Q: What does DFT (PBEsol) give for FeCo8 (I4/mmm) (-2% uniaxial deformation along [110])?
A: The density of states within about 0.2 eV of the Fermi level is 1.050 states/eV per atom, the spin polarisation near the Fermi level is -68.31 %, the largest spin moment on one atom is 2.566 μB, the energy relative to the unstrained cell is 2.356 meV/atom and the uniaxial stress, positive in tension is -3.489 GPa.

Q: What does DFT (PBEsol) give for FeCo2Ni (I-4m2)?
A: The formation energy is -0.02 eV/atom.

Q: What does hybrid DFT (HSE06) give for SnSiO3 (R3m)?
A: The formation energy is -1.76 eV/atom.

Task: estimate the DFT (r2SCAN) result for Cs4BeAs2 (R-3m).
Answer: electron effective mass 0.33 m_e

Q: What does PET-MAD-S 1.6+D3(BJ) (machine-learned potential) give for orpiment (As2S3) (P21/c)?
A: The formation energy is -0.24 eV/atom.
In experiments on As2S3 (P21/c), the formation enthalpy is -96.2 kJ/mol, or -0.199 eV/atom (orpiment, 298.15 K).

Q: What does DFT (r2SCAN) give for Co3Ni3Ge2Si4 (Pm) (shear strain of +1.12% between the [100] and [010] directions)?
A: The mean distance to the nearest neighbour is 2.310 Å, the shortest distance from Ni to its first shell of neighbours is 2.307 Å and the longest distance from Ni to its first shell of neighbours is 2.978 Å.

Task: estimate the HSE06+D3(BJ) result for CBr2Se4 (Pna21).
Answer: calculated band gap 2.25 eV

Task: estimate the PET-OMat-S (machine-learned potential) result for Na2GeMoN4 (I-4).
Answer: shear modulus (Hill average) 43.51 GPa, Young's modulus (Hill average) 110.2 GPa, elastic constant C11 138.1 GPa, elastic constant C12 34.99 GPa, elastic constant C13 62.86 GPa and elastic constant C33 108.2 GPa

Task: estimate the mBJ result for CuMnO2 (P-1) (+1% uniaxial deformation along [100]).
Answer: largest spin moment on one atom 3.562 μB
When unstrained CuMnO2 (triclinic low-temperature crednerite (C-1 setting), P-1) is measured, the ordered moment is 3.03 μB (for Mn, 4 K, neutron powder diffraction).

Q: What does CHGNet 0.3.0 (machine-learned potential) give for PdCo2RhO6 (R3) (R3 order with 25% unlike pairs)?
A: The volume is 10.7 Å³/atom.

Q: What does DFT (PBEsol) give for TiVO4 (P212121)?
A: The magnetic moment is 0.17 μB/atom.

Q: What does rVV10 give for C14H30Cl2N4O8 (P1) (at 2 GPa) (remark: without LO-TO splitting)?
A: The highest zone-center phonon is 3372 cm-1.

Q: What does HISS give for Sc4SbTe3 (Pmm2)?
A: The calculated band gap is 0.00 eV.

Task: estimate the MS-PBEl result for Hf6RuRh (I4/mmm).
Answer: density of states within about 0.2 eV of the Fermi level 0.977 states/eV per atom

Q: What does DFT (LDA) give for Hf8Ni4As3P (Cm) (remark: doubtful: it includes the strain energy of another functional's geometry)?
A: The formation energy is -0.90 eV/atom.

Q: What does PET-MAD-S 1.6 (machine-learned potential) give for La3CuZrS7 (P63) (-2.4% biaxial strain parallel to (10-10)) (remark: doubtful)?
A: The energy relative to the unstrained cell is 6.044 meV/atom and the mean in-plane stress, positive in tension is -1.655 GPa.

Q: What does DFT (LDA) give for delafossite YCuO2 (R-3m)?
A: The calculated band gap is 2.67 eV.
Experimentally, YCuO2 (phase not stated) has an optical gap of 3.5 eV.

Task: estimate the hybrid DFT (HSE06) result for Be2AlGaSi2N6 (P1).
Answer: formation energy -1.23 eV/atom

Task: estimate the MACE-MPA-0 (machine-learned potential) result for ordered TiSe1.75Te0.25 (P3m1) (remark: doubtful: it includes the strain energy of another functional's geometry).
Answer: formation energy -1.06 eV/atom

Task: estimate the DFT (r2SCAN) result for Mo2WAl (P4/mmm).
Answer: elastic Debye temperature 378.2 K

Task: estimate the DFT (PBEsol) result for AgHg2InSe4 (Fmm2).
Answer: volume 28.2 Å³/atom

Task: estimate the PET-OMat-S (machine-learned potential) result for MgPdAu6 (I4/mmm) (remark: without LO-TO splitting).
Answer: highest zone-center phonon 233 cm-1

Q: What does hybrid DFT (HSE06) give for V4Fe2NiPtSn4 (I-4)?
A: The calculated smallest direct gap is 1.266 eV, the shear modulus (Hill average) is 40.04 GPa, the Young's modulus (Hill average) is 111.3 GPa, the elastic constant C11 is 267.8 GPa, the elastic constant C12 is 119.7 GPa and the elastic constant C13 is 115.7 GPa.

Q: What does optPBE-vdW give for Ca6Mg2CN (P4/mmm) (at p = 0.5 GPa)?
A: The volume is 26.0 Å³/atom.

Task: estimate the DFT (r2SCAN) result for AuSnSb (P213).
Answer: volume 24.9 Å³/atom

Q: What does v2-sregTM give for TiMoMn4 (F-43m) (+0.8% biaxial strain parallel to (001)) (remark: doubtful: the average over energy may be far from the value at the Fermi level itself, and can even change the other way)?
A: The density of states within about 0.2 eV of the Fermi level is 1.520 states/eV per atom.

Q: What does WC give for AlSb (R-3m) (at p = 6 GPa)?
A: The calculated band gap is 0.00 eV.
Measurements on AlSb (F-43m) at ambient pressure find a band gap of 1.6 eV (300 K).

Task: estimate the PBE0 result for anatase TiO2 (I41/amd).
Answer: calculated smallest direct gap 4.790 eV
Experimentally, it has a smallest direct gap of 3.5 eV (anatase).

Task: estimate the DFT (r2SCAN) result for Pb2CdSnTe4 (Imma) (Imma order with 62% unlike pairs).
Answer: volume 32.5 Å³/atom

Task: estimate the GAM result for Bi2WO6 (Aea2) (-1.5% biaxial strain parallel to (001)).
Answer: hole mass (harmonic mean over directions) 4.417 m_e

Q: What does DFT (PBEsol) give for Cs2ScAgBr6 (Fm-3m)?
A: The electron effective mass is 0.51 m_e.

Task: estimate the DFT (LDA) result for La2MnIr3P4 (P-4m2) (remark: doubtful: it includes the strain energy of another functional's geometry).
Answer: formation energy -1.05 eV/atom